Compound, Space group, Case, measured, Method, Remark, Result
Co₂B₂O₅, P1̄, -, -, TASK, -, maximum local spin moment 2.746 μB
La6In2Sb, -, "(10-10) film, about 8 Å thick (on the ordered crystal's own axes)", -, AM05, -, DOS within ~0.2 eV of E_F 1.685 states/eV per atom
ZrTa₃Al₂C₂, P3m1, -, -, MACE-MPA-0 (machine-learned potential), without LO-TO splitting, highest Γ-point phonon frequency 556 cm-1
LaFePtB₂, F222, -, -, r2SCAN, "doubtful: the average over energy may be far from the value at the Fermi level itself, and can even change the other way", DOS within ~0.4 eV of E_F 0.433 states/eV per atom
CaYAl₂Si₂, C2/m, -, -, BEEF-vdW, -, DOS within ~0.4 eV of E_F 0.397 states/eV per atom
GaAl₃As₂Sb₂, Cm, -, -, PET-OMat-S (machine-learned potential), -, elastic-constant Debye temperature T_D 308.7 K
Al₂BAs₃, -, "(010) film, thickness ≈ 11 Å, indices referred to the ordered cell", -, PBEsol+D3, -, ionization energy 4.63 eV
Ni₂CuTeS₅, Cm, -, -, LDA, -, DOS within ~0.4 eV of E_F 0.561 states/eV per atom
BaWN₃, P1, "neutral Ba vacancy (site 1 of 2), 30 atoms/cell", -, r2SCAN, "doubtful: the run may have ended in a false, metastable or unconverged electronic or spin state", total spin magnetic moment of the cell 0.000 μB
K₃YB₂O₆, Pnnm, "Al substitutional on B, Al doping level: 12.5%", -, DD-RSH-CAM, -, calculated maximum gap around the Fermi energy 6.986 eV; calculated energy of the lowest unoccupied state relative to the highest occupied state 6.986 eV
(001)-oriented CaMg₄Pd₂ surface, P4₂/mnm, d_slab = 4.4 Å, -, HSE06, doubtful: it includes the strain energy of another functional's geometry, γ_surf 0.87 J/m²
Zr2TiMo3N6, P312, "neutral Mo vacancy (site 2 of 3), 36-atom cell, from the pure elements", -, r2SCAN+D3(BJ), -, ΔE_f 2.89 eV
Ti3GaC, Cmmm, -, -, LDA, -, DOS within ~0.4 eV of E_F 0.702 states/eV per atom
(010)-oriented CdHg₂S₃ surface, Cc, d_slab = 6.2 Å, -, PBEsol, -, ionization energy 5.58 eV
Ni₂AuIn, P4/mmm, "neutral In-on-Au antisite, 32-atom supercell, elemental reference states", -, WC, doubtful: it includes the strain energy of another functional's geometry, ΔE_f 0.17 eV
AlB2-type PuB₂, -, "C substitutional on B, sublattice concentration 1/24", -, SevenNet-l3i5 (machine-learned potential), not the ground state, ΔE_sub 0.03 eV
CaAgZnSi₂, I4̄m2, "neutral Ag vacancy, 25 atoms/cell", -, r2SCAN, -, mean radial displacement of the defect's first coordination shell (positive outward) -0.098 Å; largest host-atom relaxation distance 0.102 Å
Sc2HfGa, P4/mmm, "(110) surface, 4.5 Å film", -, r2SCAN, -, mean nearest-neighbour (NN) spacing 2.863 Å; extent of the slab's atomic coordinates along the surface normal 2.315 Å; closest atom–atom distance 2.856 Å
Ba₂Pd₅B₄, C2/m, -, -, r2SCAN+SOC, -, DOS within ~0.4 eV of E_F 0.262 states/eV per atom
Pd₃Ni, I4/mmm, -, -, PBEsol, -, magnetic moment per atom 0.44 Bohr magnetons per atom
Cr₂CoIrC, C2/m, -, -, PBEsol, -, calculated energy gap 0.00 eV
β-Y₂NCl₃, -, -, volume = 21.86 Å³/atom (diffraction), r2SCAN, -, volume 22.9 Å^3/atom
AuGeP2, I-42d, -, -, MS0, -, DOS within ~0.4 eV of E_F 0.420 states/eV per atom
wattersite CrHg₅O₆, -, "neutral Hg vacancy (site 2 of 3), 24 atoms/cell", -, r2SCAN, -, largest host-atom relaxation distance 1.020 Å